{"compound": "SrCa2Au", "space_group": "Pnma, #62", "method": "TM", "average DOS within approximately ±0.4 eV of the Fermi level [states/eV per atom]": 0.943}
{"compound": "padmaite (PdBiSe)", "system": "neutral H_i defect, relative to the pure elements, supercell of 24 atoms", "method": "HSE06 hybrid DFT", "remark": "doubtful: it includes the strain energy of another functional's geometry", "formation energy E_f [eV]": 0.7}
{"compound": "MnNi5Zn6", "space_group": "Immm, #71", "system": "(001)-oriented surface, thickness t = 5.6 Å", "method": "r2SCAN meta-GGA", "magnetic moment per atom [Bohr magnetons per atom]": 0.4}
{"compound": "ZrPtPd4", "space_group": "F-43m, #216", "method": "DFT (PBEsol)", "mean atomic volume [Å3/atom]": 16}
{"compound": "Ag4CuAuV2Te8", "space_group": "I-4m2, #119", "method": "DFT (PBEsol)", "ΔEf [eV atom⁻¹]": -0.1}
{"compound": "HfS3 (hafnium trisulfide)", "space_group": "P2_1/m, #11", "system": "Sc_Hf defect, 1 out of 8", "method": "HSE06+D3(BJ)", "calculated widest band gap in the vicinity of the Fermi level [eV]": 1.801, "calculated energy gap between occupied and unoccupied states [eV]": 0.000, "measured": "undoped HfS3 (monoclinic P2_1/m, P21/m): band gap 2.45 eV (single crystal, UV-VIS absorption)"}
{"compound": "NbCo4Ag", "space_group": "F-43m, #216", "system": "neutral Nb_Ag defect, 24-site supercell", "method": "DFT (PBEsol)", "average DOS within approximately ±0.4 eV of the Fermi level [states/eV per atom]": 1.366, "electron spin polarization in an energy window around EF [%]": -28.67, "net μ_spin per cell [μ_B]": 7.35, "max. atomic spin moment ms [μ_B]": 0.540}
{"compound": "Hf2Nb2CN2", "space_group": "Imm2", "system": "neutral N vacancy (site 1 of 2), 35-atom cell, from the pure elements", "method": "r2SCAN meta-GGA", "formation energy E_f [eV]": 2.9}
{"compound": "PbO", "space_group": "P63mc", "system": "sheet, 1 layer", "method": "r²SCAN+rVV10", "avg. NN distance rNN [angstrom]": 2.234, "separation of the outermost nuclei along the surface normal [angstrom]": 2.860, "cell parameter a [angstrom]": 3.971}
{"compound": "Na2CdSnS4", "space_group": "I-4", "system": "(100) surface, 9.7 Å film", "method": "PET-OMat-S (machine-learned potential)", "surface energy [J m-2]": 0.3}
{"compound": "Cu2Cr3TaS8", "space_group": "P2/m", "system": "Cd substituting for Cu, 1 in 4", "method": "PBEsol+DMFT", "remark": "not the ground state", "largest paramagnetic-state d-shell local moment at long times [μ_B]": 3.216, "largest instantaneous d-shell magnetic moment [μ_B]": 3.433}
{"compound": "S (sulfur)", "space_group": "P3_221, #154", "method": "DSH", "calculated widest band gap in the vicinity of the Fermi level [eV]": 3.565, "calculated energy gap between occupied and unoccupied states [eV]": 3.565, "measured": "S (Fddd): band gap 2.6 eV (300 K)"}